{"compound": "CuAu-ordered InGaSb2", "space_group": "P-4m2", "system": "+2% uniaxial strain along [110]", "method": "GGA-PBE", "lowest optical phonon at the zone centre (negative if imaginary) [cm⁻¹]": 43.64}
{"compound": "CoP6Te2", "space_group": "P-62m", "method": "GGA-PBE", "formation energy [eV/atom]": 0.4}
{"compound": "ordered Hf0.25Zr0.75S2", "space_group": "P-43m", "method": "HSE06@PBE", "calculated smallest direct gap [eV]": 2.087}
{"compound": "zinc-blende GaP", "space_group": "F-43m", "system": "-3% biaxial strain in the (001) plane, other dimensions held", "method": "PET-OMat-S (machine-learned potential)", "remark": "without LO-TO splitting", "highest zone-center phonon [cm-1]": 373, "experimental value": "unstrained GaP (F-43m): highest zone-centre phonon = 364.8 cm⁻¹ (far-infrared ellipsometry)"}
{"compound": "Mg7La", "space_group": "P4/mmm", "method": "r2SCAN meta-GGA", "lowest optical phonon at the zone centre (negative if imaginary) [cm⁻¹]": 68.59}
{"compound": "SrAuSi3", "space_group": "I4mm", "system": "+1.5% biaxial strain in the (001) plane", "method": "GGA-PBEsol", "remark": "doubtful", "energy relative to the unstrained cell [meV/atom]": 4.014}
{"compound": "MgSnO3 (magnesium metastannate)", "space_group": "R32", "system": "on the lattice of CdSnO3", "method": "GGA-PBEsol", "shear modulus (Hill average) [GPa]": 53.62, "Young's modulus (Hill average) [GPa]": 131.8, "elastic constant C11 [GPa]": 164.3, "elastic constant C12 [GPa]": 50.51, "elastic constant C13 [GPa]": 28.99}
{"compound": "Pb2ZrTiO6 (lead zirconate titanate 50/50)", "space_group": "Pmm2", "system": "+1.5% biaxial strain in the (010) plane", "method": "GGA-PBEsol", "volume [Å³/atom]": 14}
{"compound": "D019 Ti3Sn", "space_group": "P63/mmc", "system": "at 3 GPa", "method": "PET-OMAD-S (machine-learned potential)", "volume [Å³/atom]": 17}
{"compound": "Zn2GaAl3O8", "space_group": "Cm", "method": "SevenNet-l3i5 (machine-learned potential)", "formation energy [eV/atom]": -2.3}
{"compound": "CrTiN2", "space_group": "P4/mmm", "method": "GGA-PBE", "density of states within about 0.2 eV of the Fermi level [states/eV per atom]": 0.345, "mean Fermi velocity [10⁵ m/s]": 5.386, "spin polarisation near the Fermi level [%]": -14.52, "largest spin moment on one atom [μB]": 2.321}
{"compound": "pyrochlore La2Ti2O7", "space_group": "Fd-3m", "system": "+1% biaxial strain in the (110) plane", "method": "r2SCAN meta-GGA", "density [g/cm³]": 5.615, "mean distance to the nearest neighbour [Å]": 2.068, "shortest distance from La to its first shell of neighbours [Å]": 2.264, "longest distance from La to its first shell of neighbours [Å]": 2.271, "strain normal to the (110) plane [%]": -0.751, "experimental value": "unstrained La2Ti2O7 (P21): density = 5.6 g/cm³"}
{"compound": "Sr2HfSnO6", "space_group": "P4/m", "system": "+0.8% uniaxial strain along [100]", "method": "SevenNet-0 (machine-learned potential)", "energy relative to the unstrained cell [meV/atom]": 0.507, "uniaxial stress, positive in tension [GPa]": 1.466}
{"compound": "CsCl-type cobalt monosilicide", "space_group": "Pm-3m", "system": "at 1.5 GPa", "method": "GGA-PBE", "magnetic moment [μB/atom]": 0.3}
{"compound": "MnMoP2", "space_group": "P-3m1", "method": "PET-OMat-S (machine-learned potential)", "remark": "without LO-TO splitting", "highest zone-center phonon [cm-1]": 443}
{"compound": "MgBr2 (magnesium dibromide)", "system": "ultrathin sheet", "method": "GGA-PBEsol", "calculated band gap [eV]": 4.8}
{"compound": "CuGaS2 (copper gallium disulfide)", "space_group": "P-6m2", "method": "PBE+D3(BJ)", "calculated band gap [eV]": 0.0, "experimental value": "CuGaS2 (I-42d): band gap = 2.43 eV"}
{"compound": "löllingite-type ruthenium diarsenide", "method": "AM05", "formation energy [eV/atom]": -0.4}
{"compound": "ordered Ge0.5Si0.5O2", "space_group": "Cc", "method": "MACE-MPA-0 (machine-learned potential)", "formation energy [eV/atom]": -2.4}
{"compound": "ordered Si0.5Ge0.5", "space_group": "Imm2", "system": "on the lattice of SiSn", "method": "MACE-MPA-0 (machine-learned potential)", "bulk modulus [GPa]": 27}
{"compound": "Ag2Ga2Se3Te", "space_group": "P3m1", "method": "PBEsol+D3(BJ)", "remark": "doubtful: it includes the strain energy of another functional's geometry", "formation energy [eV/atom]": 0.1}
{"compound": "PbMgSeTe", "space_group": "P3m1", "method": "GGA-PBEsol", "volume [Å³/atom]": 34}
{"compound": "2H-gallium(III) arsenide", "method": "DFT-LDA", "calculated smallest direct gap [eV]": 0.426, "experimental value": "GaAs (zincblende, F-43m): band gap = 1.43 eV"}
{"compound": "MnSeTe", "space_group": "P21/c", "method": "PET-OMat-S (machine-learned potential)", "shear modulus (Hill average) [GPa]": 59.39, "Young's modulus (Hill average) [GPa]": 147.6}
{"compound": "WMo2N3", "space_group": "C2/m", "system": "+6.75% shear strain between [001] and [010]", "method": "DFT-LDA", "density of states within about 0.4 eV of the Fermi level [states/eV per atom]": 0.473}
{"compound": "RbAu3Se2", "space_group": "P-3m1", "system": "+3.6% biaxial strain in the (0001) plane, other dimensions held", "method": "GGA-PBEsol", "electron effective mass [m_e]": 0.30}
{"compound": "CdCu3O4", "space_group": "P3m1", "method": "revPBE", "magnetic moment [μB/atom]": 0.2}
{"compound": "Hf2ZrTiO8", "space_group": "Pm", "system": "+4.5% biaxial strain in the (010) plane", "method": "GGA-PBE", "remark": "doubtful", "electron effective mass [m_e]": 4.62}
{"compound": "Cs2AuScI6", "space_group": "P4/mmm", "method": "r2SCAN meta-GGA", "density [g/cm³]": 4.971, "mean distance to the nearest neighbour [Å]": 3.104, "lattice constant a [Å]": 5.771, "lattice constant c [Å]": 12.73, "mean distance from the Sc site to its 6 nearest neighbours [Å]": 2.877}
{"compound": "ordered Ge0.25Si0.75", "space_group": "Cm", "system": "-0.75% uniaxial strain along [100]", "method": "GFN1-xTB (tight binding)", "volume [Å³/atom]": 22}
{"compound": "fcc elemental silver", "method": "GFN1-xTB (tight binding)", "shear modulus (Hill average) [GPa]": 23.56, "Young's modulus (Hill average) [GPa]": 66.05, "elastic constant C11 [GPa]": 132.0, "elastic constant C12 [GPa]": 102.4, "elastic constant C44 [GPa]": 32.13, "Poisson's ratio (Hill average)": 0.402, "experimental value": "shear modulus = 29 GPa (fcc), Young's modulus = 80 GPa (fcc, 293 K), C11 = 123 GPa, C12 = 93.4 GPa (single crystal, 293 K), C44 = 46.1 GPa (fcc, 298 K), Poisson's ratio = 0.37 (fcc, 298 K)"}
{"compound": "TiPt3SSe7", "space_group": "Pm", "system": "+0.8% uniaxial strain along [010]", "method": "r2SCAN+D3(BJ)", "lattice constant a [Å]": 6.234, "lattice constant b [Å]": 3.681, "lattice constant c [Å]": 11.20, "density [g/cm³]": 7.869, "mean distance to the nearest neighbour [Å]": 2.468, "shortest distance from Ti to its first shell of neighbours [Å]": 2.322}